{"formula": "triclinic CdBiAsO5", "sg": "#2", "xc": "LDA", "remark": "doubtful: it includes the strain energy of another functional's geometry", "ΔH_f [eV per atom]": -1.50}
{"formula": "trigonal InCdTiCl6", "sg": "#149", "xc": "HSE06", "total magnetic moment per atom [μ_B/atom]": 0.11}
{"formula": "PdPtSn2S8", "sg": "P-1", "xc": "r²SCAN+D3(BJ)", "electron effective mass m* [m₀]": 0.59}
{"formula": "tetragonal CaTaNO2", "sg": "#140", "case": "W_Ta defect, substituted fraction x = 1/8", "xc": "PBEsol", "remark": "doubtful", "net spin magnetisation per cell [μ_B]": 0.314, "max. atomic spin moment m_s [μ_B]": 0.065}
{"formula": "triclinic Pd4PtNiGe3", "sg": "#1", "case": "neutral Pt_Ge defect (site 3 of 3), 27-atom cell, chemical potentials of the pure elements", "xc": "N12", "remark": "doubtful: it includes the strain energy of another functional's geometry", "formation energy [eV]": 3.25}
{"formula": "rhombohedral V3Cr3W2", "sg": "#166", "xc": "PBEsol", "calculated electronic band gap [eV]": 0.00}
{"formula": "monoclinic Ba2BiSbO6", "sg": "#12", "xc": "MACE-MPA-0 (machine-learned potential)", "average volume per atom [Å³ per atom]": 16.3, "expt.": "volume 15.54 Å³/atom (diffraction)"}
{"formula": "MgYAuAg", "sg": "F-43m", "case": "(110) surface, 7.3 Å film", "xc": "PBEsol", "workfunction [eV]": 3.50}
{"formula": "orthorhombic Rb2K2Zn2SiGe", "sg": "#38", "xc": "r²SCAN0", "average volume per atom [Å³ per atom]": 32.8}
{"formula": "monoclinic Cd2Hg4S3Se3", "sg": "#8", "xc": "PET-OMAD-S (machine-learned potential)", "modulus of rigidity (Hill average) [GPa]": 14.26, "isotropic Young's modulus in the Voigt–Reuss–Hill (VRH) scheme [GPa]": 39.32, "Poisson's ratio (Hill)": 0.379}
{"formula": "monoclinic Zr2IrP (010)", "sg": "#11", "case": "3.8 Å slab", "xc": "LDA", "DOS near E_F (about ±0.2 eV) [states/eV per atom]": 0.856}
{"formula": "cubic MnRhNiGa (110)", "sg": "#216", "case": "6.2 Å slab", "xc": "HSE06", "DOS near E_F (about ±0.2 eV) [states/eV per atom]": 0.306, "spin polarisation near the Fermi level [%]": 18.97, "max. atomic spin moment m_s [μ_B]": 4.386}